DFT results

DFT-LDA predicts that Cu2HgBr4 in I-42m, #121 (remark: doubtful: the gap is so narrow that the bands may be crossed or inverted) has a calculated band gap of 0.08 eV.
DFT (PBEsol) gives a sheet of CaMg2Br6 a calculated band gap of 4.59 eV.
MACE-MPA-0+D3(BJ) (machine-learned potential) gives PbSrTi2O6 in P4mm, #99 (remark: without LO-TO splitting) a highest zone-center phonon frequency of 792 cm-1.
DFT (PBE) gives YAlTaNbO8 in P2, #3 (uniaxial [010] strain of +2%) a longest distance from Y to its first shell of neighbours of 2.322 Å and a mean transverse strain of -0.547 %.
SevenNet-0 (machine-learned potential) gives Sc2RuBiO6 in R3, #146 a lowest optical phonon at the zone centre (negative if imaginary) of 95.53 cm⁻¹.
HSE06@PBE gives In2GaAl3P6 in P-4m2, #115 a calculated band gap of 2.25 eV.
r2SCAN meta-GGA gives HfZrO4 in Pmmn (-0.75% biaxial strain in the (001) plane) a mean electron effective mass of 1.03 m_e.
AM05 gives NbSiO4 in I4_1md, #109 (keeping the SiGeO4 lattice) (remark: doubtful: a missing or small moment may come from starting with too little spin, or none) a density of states within about 0.4 eV of the Fermi level of 0.328 states/eV per atom.
PET-OMat-S (machine-learned potential) predicts that ZrHfPb2 in Pmma has a volume of 24.1 Å³/atom.
DFT (PBEsol) predicts that KBe2BO3F2 in R32 (-1.6% uniaxial strain along [11-20]) has a mean electron effective mass of 0.58 m_e.
DFT (PBE) gives palmierite-type Ba3Nb2O8 (uniaxial [1-100] strain of +4.5%) an energy relative to the unstrained cell of 5.690 meV/atom and a uniaxial stress, positive in tension of 2.076 GPa.
r2SCAN meta-GGA gives Ag6TeSe5 in P3m1 (+1.5% uniaxial strain along [0001]) a density of states within about 0.4 eV of the Fermi level of 0.332 states/eV per atom.
revPBE gives a sheet of MoSeTe (-0.75% uniaxial strain in its plane, at right angles to a shortest lattice vector) (remark: doubtful) an ionization energy of 5.40 eV.
r2SCAN meta-GGA gives Pb2ZrTiO6 in P4/mmm (remark: doubtful: it includes the strain energy of another functional's geometry) a formation energy of -2.62 eV/atom.
MACE-MPA-0 (machine-learned potential) gives L12 yttrium trialuminide a volume of 19.4 Å³/atom.
PBE0@PBE predicts that a sheet of germanium monophosphide (biaxial strain ε∥ = -0.5%) has a calculated band gap of 3.04 eV.
PET-OMAD-S (machine-learned potential) gives HfZrV2Si2Ge2 in Pmm2 (-2.25% uniaxial strain along [001]) an energy relative to the unstrained cell of 2.788 meV/atom and a uniaxial stress, positive in tension of -2.607 GPa.
DFT-LDA gives 2H-zinc monosulfide a lowest optical phonon at the zone centre (negative if imaginary) of 70.42 cm⁻¹ and a mean electronic relative permittivity of 6.054. In experiments on ZnS (phase not stated), the electronic permittivity is 5.07 (square of refractive index, labelled sodium D line).
GFN1-xTB (tight binding) gives ZrTi3O8 in P2/m (+1.5% biaxial strain in the (100) plane) a mean electron effective mass of 1.65 m_e.
r2SCAN meta-GGA predicts that tetragonal thorium diarsenide has a lattice constant a of 4.106 Å, a lattice constant c of 8.624 Å, a density of 8.721 g/cm³ and a mean distance to the nearest neighbour of 2.959 Å. Experiment gives it a = 4.086, c = 8.575 Å (diffraction).
DFT (PBE) predicts that Ga3SbS4 in I4/mmm (-1.5% biaxial strain in the (001) plane) has a volume of 20.0 Å³/atom.
GW (G0W0 from PBE) predicts that NaLiV2O4 in P-3m1 (on the lattice of NaLiNb2O4) has a calculated band gap of 0.73 eV.
PET-MAD-S 1.6 (machine-learned potential) gives orthorhombic palladium monogermanide a volume of 16.2 Å³/atom. Experiment gives PdGe (Pnma) a volume of 15.75 Å³/atom (diffraction).
DFT (PBEsol) predicts that Sr2Tl2NP in Pmmm (at 2 GPa) has a density of states within about 0.2 eV of the Fermi level of 0.500 states/eV per atom.
DFT (PBE) gives SiGeO4 in Cmmm (-1.5% uniaxial strain along [001]) a longest distance from O to its first shell of neighbours of 1.967 Å and a mean transverse strain of 0.522 %.
MACE-MPA-0 (machine-learned potential) gives WTaC2 in P4/mmm a bulk modulus of 396 GPa.
r2SCAN+D3(BJ) predicts that Na2AgAl3O6 in C2/c, #15 has a hole mass (harmonic mean over directions) of 1.719 m_e and an energy relative to the C2/m order with 67% unlike pairs of -8.062 meV/atom.
DFT (PBE) gives GaPSe4 in I-4 (-3.6% biaxial strain in the (001) plane, other dimensions held) a calculated band gap of 1.26 eV.
DFT (PBE) predicts that LiAg2Al in Pm-3m, #221 has a volume of 16.0 Å³/atom. Experiment gives LiAg2Al (Fm-3m) a volume of 15.74 Å³/atom (diffraction).
PET-OMAD-S (machine-learned potential) predicts that Cu6ZnGe in P-6m2 (-1.6% biaxial strain in the (0001) plane) has a volume of 11.7 Å³/atom.
optB88-vdW predicts that Pt2PdNiGe4 in Pm, #6 (pressurized to 4.5 GPa) has a density of states within about 0.2 eV of the Fermi level of 0.300 states/eV per atom.
GLLB-SC predicts that Al3As2Sb in Cm (remark: doubtful) has a hole mass (harmonic mean over directions) of 0.418 m_e.